DFT results

TiFeInO4 (Imma, #74) | r2SCAN | net magnetization 0.00 μB per atom
GaSc2N3 (P-3m1, #164), -1.5% biaxial strain in the (0001) plane | PBE (remark: without LO-TO splitting) | highest phonon wavenumber at q = 0 (without LO–TO splitting) 650 cm^-1
In2GaAlAs4 (Cm), on the lattice of In2GaAlSb4 | PBEsol | mean NN distance 2.681 angstrom | average As-site bond length (4 nearest neighbors) 2.743 angstrom
NiPdPtMn (Pmmm, #47), +3.6% shear strain between [001] and [100] | PW91 | net magnetization 1.24 μB per atom
ordered P2S1.5Se1.5 (Cm, #8), -2.4% biaxial strain in the (001) plane | PBE+D3(BJ) | strain energy 7.712 meV/atom | mean in-plane stress (negative in compression) -2.494 GPa
Bi2Cs3 (C2/c, #15), +1% uniaxial strain along [100] | MACE-MPA-0 (machine-learned potential) | volume per atom 53.7 Å³ per atom [measured: unstrained Bi2Cs3 (C2/c): volume 50.91 Å³/atom (293 K, diffraction)]
AgNi (R-3m, #166), +2% biaxial strain in the (11-20) plane | PBE | volume per atom 14.7 Å³ per atom
Sr2N (R-3m, #166), -0.5% uniaxial strain along [0001] | PBE | near-Fermi-level density of states (DOS, window half-width ≈ 0.2 eV) 0.330 states/eV per atom | avg. Fermi velocity vF 4.552 10⁵ m/s | strain energy 0.100 meV/atom | σ (uniaxial, tension positive) -0.202 GPa
chalcopyrite ZnGeAs2 (I-42d), +3% biaxial strain in the (001) plane | r2SCAN | a-axis lattice constant 5.844 angstrom | c 10.89 angstrom | density ρ 5.142 g cm⁻³ | mean NN distance 2.468 angstrom | minimum first-shell distance around Ge 2.462 angstrom | maximum first-shell bond length around germanium 2.462 angstrom [measured: unstrained ZnGeAs2 (chalcopyrite, I-42d): a = 5.672, c = 11.153 Å (298 K), density 5.32 g/cm³]
B20 FeSi, -3% uniaxial strain along [001], other dimensions held | SevenNet-0 (machine-learned potential) (remark: without LO-TO splitting) | highest phonon wavenumber at q = 0 (without LO–TO splitting) 416 cm^-1 [measured: unstrained FeSi (cubic B20, P213): highest zone-centre phonon 454 cm⁻¹ (single crystal, 4 K, far-infrared reflectivity)]
ordered Ge0.5Si0.5C (P-6m2, #187), +1% uniaxial strain along [0001], other dimensions held | PBEsol+D3(BJ)-ATM | calculated direct band gap 1.504 eV
RuO2 (I41/amd, #141) | PBE (remark: doubtful: it includes the strain energy of another functional's geometry) | energy relative to the rutile phase 179.6 meV/atom
ordered Zr0.5Ti0.5O2 (P21, #4) | TPSS (remark: doubtful) | hole conductivity effective mass (directional harmonic mean) 3.545 m₀
Ga2S3 (R-3c) | CHGNet 0.3.0 (machine-learned potential) | lowest ω_opt(Γ) (< 0 if imaginary) -87.74 cm^-1
Ga5Y2N7 (R-3m, #166) | PBEsol | density ρ 6.852 g cm⁻³ | mean NN distance 2.188 angstrom | a-axis lattice constant 3.154 angstrom | c 52.71 angstrom | average Ga-site bond length (6 nearest neighbors) 2.173 angstrom
Al2NP (P-4m2, #115) | LDA | C33 152.9 GPa | C44 79.57 GPa | polycrystalline Poisson's ratio ν (Hill average) 0.276 | Vickers hardness predicted by an empirical model 10.24 GPa | longitudinal acoustic velocity (polycrystalline average) 8.747 km/s | polycrystalline transverse sound velocity 4.863 km/s
GaScMgO4 (R3m, #160), +3% biaxial strain in the (0001) plane, other dimensions held | PBEsol | hole conductivity effective mass (directional harmonic mean) 1.492 m₀ | strain energy 22.61 meV/atom | mean in-plane stress (negative in compression) 10.27 GPa
MgZnSi2N4 (P21), +0.8% uniaxial strain along [100] | PBEsol | a-axis lattice constant 5.295 angstrom | lattice constant b 5.017 angstrom | c 6.328 angstrom | density ρ 3.989 g cm⁻³ | mean NN distance 1.822 angstrom | minimum first-shell distance around Mg 2.056 angstrom
Ir3LaGe2 (P6/mmm, #191) | AM05 | near-Fermi-level density of states (DOS, window half-width ≈ 0.2 eV) 0.344 states/eV per atom
RuHgAs2 (R3m, #160), on the lattice of PbRuAs2 | r2SCAN+rVV10 | near-Fermi-level density of states (DOS, window half-width ≈ 0.2 eV) 0.822 states/eV per atom | avg. Fermi velocity vF 3.560 10⁵ m/s
PrAlSn (I41md) | PBE | a-axis lattice constant 4.460 angstrom | c 15.99 angstrom | density ρ 5.984 g cm⁻³ | mean NN distance 2.885 angstrom | minimum first-shell distance around Al 2.621 angstrom | maximum first-shell bond length around aluminum 2.621 angstrom
InCl3, two-dimensional crystal | BLYP | lowest ω_opt(Γ) (< 0 if imaginary) 58.90 cm^-1
HfO2 (I41/amd, #141) | r2SCAN | volume per atom 29.8 Å³ per atom [measured: HfO2 (P21/c): volume 11.53 Å³/atom (diffraction)]
ordered PbS0.2Te0.8 (I4/mmm, #139), -1% biaxial strain in the (001) plane | GFN1-xTB (tight binding) | volume per atom 28.2 Å³ per atom